DFT results

According to r2SCAN+DMFT at 600 K with a fixed double counting, paramagnetic, MgVN2 (magnesium vanadium nitride) in R-3m, no. 166 (double counting: fixed, bands: r2scan, kelvin: 600) has a DMFT-calculated electronic gap of the paramagnet of 0.0 eV, a DFT+DMFT mass enhancement factor of 1.38, an electronic specific heat coefficient γ per formula unit from dynamical mean-field theory of 8.5 mJ/(mol K²), a largest long-lived local moment along one axis in paramagnetic DMFT of 0.32 μ_B and a highest DMFT-calculated instantaneous local moment along the quantization axis of 1.67 μ_B.

At the r2SCAN+rVV10 level, MoSe4 (molybdenum selenide) in P1, no. 1 shows a volume of 24.0 Å³ per atom.

At the DFT-r2SCAN level, scandium borate in P21, no. 4 shows a total magnetic moment per atom of 0.00 μB per atom.

According to DFT-r2SCAN, ordered Cs0.75Rb0.25Au in Pm-3m, no. 221 has a volume of 46.7 Å³ per atom.

According to DFT-HSE06, ordered Cs0.25K0.5Na0.25Ge0.5Si0.5 in Pnma, no. 62 has a theoretical band gap of 1.92 eV.

At the r2SCAN+U level, AgNi4O5 (silver nickel oxide) in C2/m, no. 12 shows a shear modulus G of 79 GPa and a Young modulus of 208 GPa.

At the the RPA on the bulk modulus (on r2SCAN's orbitals) level, ordered Hf0.5Zr1.5WRe3 in P3m1, no. 156 shows a bulk modulus K calculated within the RPA of 254 GPa.

According to DFT-r2SCAN, W3C2 in Pm has a density ρ of 16.47 g/cm^3, an energy relative to competing phases of 75 meV atom⁻¹, an atomization energy per atom of 7.89 eV/atom and a density of states at the Fermi energy of 0.21 per eV per atom.

According to r2SCAN+rVV10, RuNF2 in P21/c has a theoretical band gap of 0.63 eV.

At the DFT-r2SCAN level, Li5N (lithium nitride) in Immm, no. 71 shows a total magnetic moment per atom of 0.00 μB per atom.

According to r2SCAN+U, Ag2CuO2 in Immm has a density ρ of 8.00 g/cm^3, an energy relative to competing phases of 50 meV atom⁻¹ and a density of states at the Fermi energy of 0.13 per eV per atom.

According to diffusion Monte Carlo on cohesion (with LDA's fixed nodes, against r2SCAN), Be5Te3Se2 in I-4m2 has a diffusion Monte Carlo correction to the cohesive energy of -0.10 eV/atom.

At the DFT-r2SCAN level, the (11-20) surface plane of Zr2Nb6Fe11 intermetallic in P-6m2, no. 187 shows a surface energy of 2.57 J m-2.

At the DFT-r2SCAN level, LaO5SiSm in C2/c, no. 15 shows a ΔHf of -3.59 eV/atom.

At the DFT-r2SCAN level, magnesium scandium sulfide in Imma, no. 74 shows a volume of 20.2 Å³ per atom. Experimentally, MgSc2S4 (Fd-3m) has a volume of 21.43 Å³/atom (diffraction).

According to DFT-r2SCAN, zinc aluminum selenide in P-42c, no. 112 has a high-frequency dielectric constant ε∞ (r2SCAN) of 4.44.

According to DFT-r2SCAN, PtHfIrO6 in Pmn21 has a ΔHf of -1.76 eV/atom.

According to DFT-HSE06, Fe2Li3O14P4 in P1, no. 1 has a ΔHf of -2.30 eV/atom.

According to r2SCAN+rVV10, La2WO6 (lanthanum tungsten oxide) in Pbca, no. 61 has a ΔHf of -3.30 eV/atom. When La2WO6 (phase not stated) is measured, the formation enthalpy is -2807 kJ/mol.

At the DFT-r2SCAN level, Nb3Mn20C6 in Fm-3m shows a shear modulus G of 92 GPa and a Young modulus of 226 GPa.

At the r2SCAN+rVV10 level, Mn2Au3Sb3 (manganese gold antimonide) in Imm2, no. 44 shows a ΔHf of -0.15 eV/atom.

According to DFT-r2SCAN, K4LiSn2N3 (potassium lithium tin nitride) in P1, no. 1 (remark: the magnetic order is undecided) has a total magnetic moment per atom of 0.10 μB per atom.

At the DFT-r2SCAN level, Ti2CuAl3 intermetallic in P63/mmc, no. 194 shows a maximum local magnetic moment of 0.67 μ_B, a saturation magnetic polarisation Js of 0.22 T, an absolute value of the spin polarization at EF of 37 % and a FM stabilisation energy against the most favourable competing order of 18.2 meV per magnetic atom.

According to r2SCAN+rVV10, ordered Hg0.4Zn0.6O in P-3m1, no. 164 has a ΔHf of -1.03 eV/atom.

According to DFT-r2SCAN, CaAg2WS4 in Imm2 has a volume of 22.0 Å³ per atom.

According to DFT-r2SCAN, Ti3C (titanium carbide) in P-3m1, no. 164 has a volume of 14.5 Å³ per atom.

At the DFT-r2SCAN level, CuSc2TaN4 (copper scandium tantalum nitride) in P-3m1, no. 164 shows a volume of 12.3 Å³ per atom.

At the DFT-PBEsol level, BaCoN (barium cobalt nitride) in Cmcm, no. 63 shows a density ρ of 5.79 g/cm^3, an energy relative to competing phases of 50 meV atom⁻¹ and a density of states at the Fermi energy of 0.19 per eV per atom.

According to r2SCAN+U, Pt2CrTiO6 in C2/m (remark: the magnetic order is undecided) has a maximum local magnetic moment of 2.41 μ_B, a saturation magnetic polarisation Js of 0.32 T, an absolute value of the spin polarization at EF of 38 % and a FM stabilisation energy against the most favourable competing order of 0.0 meV per magnetic atom.

According to r2SCAN+rVV10, ordered HgGe0.5Si0.5As2 in I-4, no. 82 has a volume of 24.4 Å³ per atom.

According to DFT-r2SCAN, ordered ScSb0.5As0.5 in P63/mmc, no. 194 has a density ρ of 5.17 g/cm^3, an energy relative to competing phases of 9 meV atom⁻¹, an atomization energy per atom of 4.72 eV/atom and a density of states at the Fermi energy of 0.18 per eV per atom.

According to r2SCAN+rVV10, CdPbAs8 in P-1 has a total magnetic moment per atom of 0.00 μB per atom.